{"compound": "VCuGa2", "space_group": "P4/mmm", "method": "DFT (PBEsol)", "average volume per atom [A^3/atom]": 13}
{"compound": "C4H5IN2O", "space_group": "P-1", "system": "at 2 GPa", "observed": "C4H5IN2O (P-1) at ambient pressure: volume 12.42 Å³/atom (296 K, diffraction)", "method": "PET-MAD-S 1.6+D3(BJ) (machine-learned potential)", "average volume per atom [A^3/atom]": 10}
{"compound": "La5N4As", "space_group": "Immm", "method": "r2SCAN meta-GGA", "average volume per atom [A^3/atom]": 21}
{"compound": "Pt2AgNiSi4", "space_group": "Pm", "system": "+3% biaxial strain in the (001) plane", "method": "MACE-MPA-0 (machine-learned potential)", "average volume per atom [A^3/atom]": 15}
{"compound": "Cu2Al5", "space_group": "I4/mmm", "method": "r2SCAN meta-GGA", "average volume per atom [A^3/atom]": 14}
{"compound": "NbWMoSe6", "space_group": "Cm", "system": "under 2 GPa pressure", "method": "HSE06+D3(BJ)", "average volume per atom [A^3/atom]": 19}
{"compound": "K2TeAt6", "space_group": "I4/m", "method": "DFT (PBEsol)", "average volume per atom [A^3/atom]": 43}
{"compound": "AuPd2Sn2", "space_group": "Pmma", "method": "DFT (PBEsol)", "average volume per atom [A^3/atom]": 19}
{"compound": "OsC4O4", "space_group": "Ibam", "observed": "OsC4O4 (P21/c): volume 15.84 Å³/atom (diffraction)", "method": "r2SCAN+rVV10", "average volume per atom [A^3/atom]": 15}
{"compound": "KNiO6I", "space_group": "P312", "system": "+1.2% [0001] uniaxial strain", "method": "r2SCAN meta-GGA", "average volume per atom [A^3/atom]": 14}
{"compound": "Ca2BiI", "space_group": "R-3m", "method": "MACE-MPA-0 (machine-learned potential)", "average volume per atom [A^3/atom]": 37}
{"compound": "Zr6PtSe2", "space_group": "P-62m", "method": "r2SCAN meta-GGA", "average volume per atom [A^3/atom]": 20}